Calculated properties

* wurtzite BeTe: r2SCAN+rVV10 average volume per atom 22.4 Å³ per atom
* Cu₃Y₂Si in Pmm2: r2SCAN average volume per atom 18.4 Å³ per atom
* Ag₃Pd₄ in C2/m: r2SCAN average volume per atom 15.9 Å³ per atom
* CdCa₂P₂ in Cmc2₁: HSE06 average volume per atom 23.9 Å³ per atom [measured: volume = 23.95 Å³/atom (296 K, diffraction)]